DFT results

At the B3PW91 level, rhombohedral AlGa3As3Sb (R3m) shows a calculated smallest direct gap of 0.983 eV.

According to DFT-HSE06, Ruddlesden–Popper Ti3Sr4O10 has a calculated smallest direct gap of 3.692 eV.

Experimentally, unstrained AgGaTe2 (I-42d) has a band gap of 1.32 eV. At the CAM-B3LYP level, AgGaTe2 (I-42d) (+1% uniaxial strain along [110]) shows a calculated smallest direct gap of 3.434 eV.

According to DFT-PBEsol, tetragonal BiAlPt2ZrHf (I-4) (uniaxial [001] strain of +1%) has a calculated smallest direct gap of 0.905 eV.

According to GW (G₀W₀@r²SCAN), rhombohedral CO2 (R-3c) (P = 1 GPa) has a calculated smallest direct gap of 10.70 eV.

In experiments on unstrained AlAs (cubic, F-43m), the smallest direct gap is 2.95 eV. According to DFT-PBEsol, zinc-blende AlAs (F-43m) (-1% isotropic strain within the (001) plane) has a calculated smallest direct gap of 1.938 eV.

According to B3PW91, InGaWO6 (P-31c) (-1% uniaxial strain along [0001]) has a calculated smallest direct gap of 4.590 eV.

At the rVV10 level, CH4N2Te (P21/c) shows a calculated smallest direct gap of 2.883 eV.

At the DFT-HSE06 level, monoclinic Pd2SnSeS2 (C2/m) (remark: doubtful: it relaxed to a cell whose proportions differ from the given one's by over 8%) shows a calculated smallest direct gap of 1.025 eV.

At the DFT (LDA) level, monoclinic C3H3ClN2O3 (P21/m) shows a calculated smallest direct gap of 3.279 eV.

At the PBE0 level, Cs4Ca4AsPSb2 (Aem2) (at 4.5 GPa) shows a calculated smallest direct gap of 3.071 eV.

At the HSE06+D3 level, monoclinic C3H3BrN2O3 (P21/m) shows a calculated smallest direct gap of 4.314 eV.

As measured, AlCuTe2 (I-42d) has a band gap of 2.06 eV (chalcopyrite, 300 K). According to DFT (LDA), chalcopyrite AlCuTe2 has a calculated smallest direct gap of 0.980 eV.

At the optB88-vdW level, tetragonal KHBr2 (I4/mcm) shows a calculated smallest direct gap of 4.914 eV.

According to DFT-PBEsol, triclinic scandium tantalum oxide Sc4Ta2O11 (P-1) has a calculated smallest direct gap of 3.716 eV.

At the DFT-r2SCAN level, tetragonal scandium indium gallium nitride Sc2InGa2N5 (I4mm) shows a calculated smallest direct gap of 0.885 eV.